| Formula | Symmetry | observed | Functional | Remark | Result |
|---|---|---|---|---|---|
| KNi2O4 | P21/m | - | r2SCANh | - | theoretical E_g 1.42 eV |
| Mn3As2 | P-3m1 | Mn3As2 (C2/m): ordered moment = 4.48 μB (for Mn, give or take 0.13, the largest of four Mn sites, at 3 K, by neutron diffraction, on a powder), saturation moment per atom = 0.1938 μB (magnetometry) | DFT-r2SCAN | - | largest atom-resolved magnetic moment 4.30 Bohr magnetons; volume magnetization μ_0M 0.00 T; absolute value of the spin polarization at E_F 0.00 %; FM stabilisation energy against the most favourable competing order -333.9 meV per magnetic atom |
| VMn5C3 | P2/m | - | DFT-r2SCAN | the magnetic order is undecided | magnetic moment 1.46 μB per atom |
| La3BiS3 | R3c | - | r2SCAN+rVV10 | - | theoretical E_g 0.64 eV |